Computed values

We ran PET-OMat-S (machine-learned potential) on a neutral Mg vacancy in MgZnO2 (R-3m) (under -1.5% of biaxial strain in the (0001) plane ({111} on the underlying cubic axes), 28-atom cell, from the pure elements) and found that its formation energy is 6.77 eV.

We ran DFT (PBE) on Nb3Te4 (P63/m) and found that its volume is 26.5 Å³/atom. In experiments on Nb3Te4 (P63/m), the volume is 25.69 Å³/atom (diffraction).

When the (0001) surface of δ-Pd2Al3 (P-3m1) (15.7 Å film) is calculated with DFT-LDA (remark: doubtful: it includes the strain energy of another functional's geometry), the surface energy is 1.67 J/m2.

When Sn2AsI (R-3m) is calculated with PET-MAD-S 1.6 (machine-learned potential), the bulk modulus is 37 GPa.

We ran rev-vdW-DF2 on a neutral Te vacancy in TaWS3Te (P3m1) (24-atom cell, from the pure elements) (remark: doubtful: the cell isn't fully relaxed) and found that its formation energy is 2.06 eV.

When a (100)-oriented surface of theta-Al2O3 (C2/m) (5.8 Å film) is calculated with DFT (PBE), the electron affinity is 2.84 eV. Measurements on Al2O3 (phase not stated) find an electron affinity of 1.92 eV.

When Li3PSe3S (Cm) is calculated with PBE+D3(BJ), the hole mass (harmonic mean over directions) is 0.928 m_e and the energy of mixing from Li3PS4 and Li3PSe4 in the I-42m structure is 0.721 meV/atom.

We ran RPBE on Sb substituting for Ta (Sb_Ta) (site 1 of 2) in TaSiC2 (P3m1) (1 in 8) and found that its density of states within about 0.4 eV of the Fermi level is 0.305 states/eV per atom.

We ran SevenNet-l3i5 (machine-learned potential) on a (11-20)-oriented surface of InScCdO4 (R3m) (8.7 Å film) and found that its surface energy is 0.90 J/m2.

When a (010)-oriented surface of BiSbO4 (Cmmm) (14.9 Å film) is calculated with PBE+D4, the electron affinity is 4.97 eV.

We ran DFT (PBEsol) on a (001)-oriented surface of YbSi (Cmcm) (11.5 Å film) and found that its density of states within about 0.2 eV of the Fermi level is 0.250 states/eV per atom.

When a 2D form of alpha-MoTe2 (3 layers) is calculated with vdW-DF-cx, the theoretical smallest direct gap is 1.066 eV. Experimentally, bulk MoTe2 (P63/mmc) has a smallest direct gap of 1.03 eV (room-temperature photoluminescence).

We ran DFT (PBEsol) on a neutral vacancy on the Mo sublattice (V_Mo) in ordered W0.5Mo0.5N (P3m1) (36-atom cell, from the pure elements) and found that its formation energy is 1.96 eV.

When Ga5InN6 (Pm) is calculated with DFT (PBE), the hole mass (harmonic mean over directions) is 0.294 m_e.

We ran PW91 on a (001)-oriented surface of B20 NiSi (P213) (4.5 Å film) (remark: doubtful) and found that its density of states within about 0.2 eV of the Fermi level is 0.404 states/eV per atom.

We ran DFT (PBE) on Mo2SSe2Te (P21/m) and found that its hole mass (harmonic mean over directions) is 1.101 m_e.

We ran DFT (PBE) on Se substituting for P (Se_P) (site 2 of 2) in Na3BP2 (P21/c) (1 in 8) and found that its lattice constant a is 6.814 Å, its lattice constant b is 9.725 Å, its lattice constant c is 9.224 Å, its mean distance from the doped site to its nearest neighbour is 1.950 Å and its change in volume per atom is 1.832 %.

When ZrSnSr2O6 (I4/m) is calculated with MACE-MPA-0 (machine-learned potential), the formation energy is -2.90 eV/atom.

When a (100)-oriented surface of NbTa2Ti3C6 (C2/m) (14.0 Å film) is calculated with PET-OMat-S (machine-learned potential), the surface energy is 3.28 J/m2.

We ran r2SCAN meta-GGA on a (010)-oriented surface of VTiHfN3 (Imm2) (4.4 Å film) (remark: doubtful) and found that its largest spin moment on one atom is 1.413 μB.

When N substituting for C (N_C) in Ge7C (P-43m) (1 in 4) is calculated with DFT (PBE), the lattice constant a is 5.495 Å, the mean distance from the doped site to its 4 nearest neighbours is 2.166 Å and the change in volume per atom is 0.476 %.

We ran PBE+D3(BJ) on PtSnS2Se2 (P2/m) and found that its theoretical smallest direct gap is 0.616 eV.

We ran r2SCAN meta-GGA on Ba2GeSe2TeS (Pm) and found that its formation energy is -1.53 eV/atom.

We ran GFN1-xTB (tight binding) on Ga2AlAs3 (Cm) and found that its volume is 23.2 Å³/atom.

We ran DFT (PBEsol) on a (10-10)-oriented surface of Ni2CoO3 (P-3m1) (5.0 Å film) and found that its work function is 5.76 eV.

We ran HSE06 hybrid DFT on ZnBeS2 (P-4m2) (remark: doubtful: it includes the strain energy of another functional's geometry) and found that its energy of mixing from BeS and ZnS in the F-43m structure is 39.67 meV/atom.

We ran DFT (PBEsol) on NbTaP2O10 (P4mm) and found that its theoretical widest gap near the Fermi level is 3.208 eV and its theoretical gap between filled and empty levels is 3.208 eV.

We ran r2SCAN meta-GGA on a neutral Ta-on-vanadium antisite (Ta_V) in VTa2B6 (R-3m) (36-atom cell, from the pure elements) and found that its formation energy is 0.16 eV.

We ran r2SCAN meta-GGA on Si substituting for P (Si_P) (next to 3 Ga and 1 In) in Ga2In2P3As (R3m) (1 in 12) and found that its lattice constant a is 4.037 Å, its lattice constant c is 40.19 Å, its mean distance from the doped site to its 4 nearest neighbours is 2.444 Å and its change in volume per atom is 0.274 %.

When GeC3 (P-4m2) is calculated with GFN1-xTB (tight binding), the elastic constant C44 is 230.6 GPa.

When PtHfSSe3 (Cm) is calculated with DFT-LDA (remark: doubtful: the gap is so narrow that the bands may be inverted), the electron effective mass is 0.46 m_e.

When a 2D form of GaAl3TeSeS2 is calculated with DFT (PBEsol), the mean in-plane Young's modulus of the sheet is 70.63 N/m and the energy of mixing from Ga4TeSeS2 and Al4TeSeS2 as such sheets is -26.48 meV/atom.